Computed values

Task: estimate the r²SCAN result for Ta2RhAu in P4/mmm, #123.
Answer: DOS at the Fermi level 0.83 per eV per atom

Task: estimate the r²SCAN result for Heusler ScAu2Al.
Answer: nearest-neighbour Au–Al distance 2.84 angstrom and nearest-neighbour Sc–Au distance 2.84 angstrom

Q: What does r²SCAN give for Sc3Nb2WC6 in C2/m, #12?
A: The electron occupation of the 3d subshell per scandium atom is 1.8, the electron occupation of the 4d subshell per niobium atom is 3.8, the electron occupation of the 5d subshell per tungsten atom is 4.4, the electron occupation of the 2p subshell per carbon atom is 3.3 and the band center ε_2p − E_F of occupied C states is -3.32 eV.

Task: estimate the r²SCAN result for CoNi2Rh in I4/mmm.
Answer: average net Bader charge per Co atom 0.33 e, average net Bader charge per Ni atom 0.03 e and average net Bader charge per Rh atom -0.39 e

Q: What does r²SCAN give for Ni3C in Pnma, #62?
A: The ε_2 at 0.5 eV excluding the intraband (Drude) term is 92, the ε_2 at 0.75 eV excluding the intraband (Drude) term is 68, the ε_2 at 1 eV excluding the intraband (Drude) term is 47, the ε_2 at 1.25 eV excluding the intraband (Drude) term is 36, the ε_2 at 1.5 eV excluding the intraband (Drude) term is 31 and the ε_2 at 2 eV excluding the intraband (Drude) term is 17.

Q: What does r2SCAN+rVV10 give for Tl2HfBr5Cl in I4mm, #107?
A: The mean atoms-in-molecules (AIM) basin volume for Tl is 32.1 Å³, the mean atoms-in-molecules (AIM) basin volume for Hf is 12.0 Å³, the mean atoms-in-molecules (AIM) basin volume for Br is 33.9 Å³ and the mean atoms-in-molecules (AIM) basin volume for Cl is 30.0 Å³.

Task: estimate the r2SCAN+U shifted to the HSE06 gap result for Mg31NiO32 in Pm-3m, #221.
Answer: long-wavelength limit of the optical refractive index n_∞ 1.68, high-frequency dielectric constant ε_∞ 2.83, refractive index at 589 nm 1.70, Abbe coefficient 70, E_onset (direct absorption, α = 1/μm) 6.15 eV and calculated absorption edge offset above E_g 0.44 eV

Task: estimate the r²SCAN result for K2Na2Eu4Ta2O13 in C2/c, #15.
Answer: valence-band effective DOS at 300 K 7.9e+20 cm^-3, VB1–VB2 splitting in the spin channel of the VBM 0.00 eV and energy distance to the opposite-spin VBM 0.86 eV

Q: What does r²SCAN give for RhIr2Sn4 in R-3m, #166?
A: The C_abs/V of a small sphere in water (400–700 nm) is 16 μm²/μm³ and the C_abs/V of a small sphere in water (700–1350 nm) is 6.5 μm²/μm³.

Q: What does r²SCAN give for Hf6CoZn2 in P-62m?
A: The saturation magnetisation μ_0M_s is 0.056 T and the spin polarization at the Fermi level is 19 %.

Q: What does r²SCAN give for LaCu2Zn5 in Immm, #71?
A: The C44 is 16.2 GPa, the C55 is 33.2 GPa and the C66 is 47.2 GPa.

Experimentally, SrH2 (P63/mmc) has a bulk modulus of 42.4 GPa (extrapolated to zero pressure from above about 7 GPa, at room temperature, by x-ray diffraction under compression, on a powder).
Q: What does r²SCAN give for Ni2In-type SrH2?
A: The bulk modulus B is 41 GPa.

Task: estimate the r²SCAN result for ScSnO2F in P4mm, #99.
Answer: principal EFG component V_zz at the Sc site 3.52 ×10²¹ V/m², Sc quadrupolar asymmetry parameter η_Q 0.00, absolute value of the nuclear quadrupole coupling constant of scandium 18.7 MHz, Sc NQR frequency ν_NQR (highest line) 4.01 MHz, principal EFG component V_zz at the Sn site -13.4 ×10²¹ V/m² and Sn quadrupolar asymmetry parameter η_Q 0.00

Task: estimate the r²SCAN result for Ba2Pd4ZnSn3 in P-4m2, #115.
Answer: nearest-neighbour Pd–Sn distance 2.69 angstrom, nearest-neighbour Pd–Zn distance 2.69 angstrom and nearest-neighbour Ba–Zn distance 3.55 angstrom

Q: What does r²SCAN give for CaScPt2Zn2 in P-3m1 (remark: metallic, and in good metals electrons carry most of the heat)?
A: The B/G ratio is 3.73, the longitudinal speed of sound is 3.54 km s⁻¹, the S-wave velocity V_S is 1.57 km s⁻¹, the Debye-averaged speed of sound is 1.78 km s⁻¹, the characteristic Debye temperature Θ is 198 K and the κ_L,min is 0.52 W/(m·K).

Q: What does r²SCAN give for Sr2Ru2CP2 in C2/m, #12?
A: The C46 is 2.0 GPa.

Q: What does r2SCAN + spin-orbit coupling give for C5H6BrNO4S in P21/c?
A: The electronic band gap at the r2SCAN+SOC level is 3.15 eV.

Task: estimate the r2SCAN+U+rVV10 result for Cs2CuBr2Cl2 in Cmce.
Answer: average net Bader charge per Cs atom 0.85 e, average net Bader charge per Cu atom 0.92 e, average net Bader charge per Br atom -0.65 e and average net Bader charge per Cl atom -0.67 e

Q: What does r²SCAN give for SrAg2AlS4 in I222?
A: The ε_2 at 3 eV excluding the intraband (Drude) term is 1.0 and the ε_2 at 5 eV excluding the intraband (Drude) term is 4.5.

Q: What does r2SCAN+rVV10 give for C12H7ClFN3 in P-1, #2?
A: The effective electron mass in the a direction is 2.3 m0.

Task: estimate the r²SCAN result for MgV4AlC2 in P-6m2, #187.
Answer: absorptive part ε_2 of the interband dielectric function averaged from 800 to 2500 nm 35

Task: estimate the r2SCAN+U result for Ag2MnF6 in P42/mnm, #136.
Answer: hole effective mass in the ab plane 9.1 m0 and c-axis hole effective mass 15 m0

Task: estimate the r²SCAN result for MgNi6Ga6 in Immm, #71.
Answer: principal EFG component V_zz at the Mg site -0.71 ×10²¹ V/m², Mg quadrupolar asymmetry parameter η_Q 0.49, absolute value of the nuclear quadrupole coupling constant of magnesium 3.40 MHz and Mg NQR frequency ν_NQR (highest line) 0.979 MHz

Task: estimate the HSE06 result for BaSiP2 in I-42d, #122.
Answer: calculated minimum vertical gap between the valence and conduction bands 1.41 eV and calculated band gap including spin-orbit coupling 1.41 eV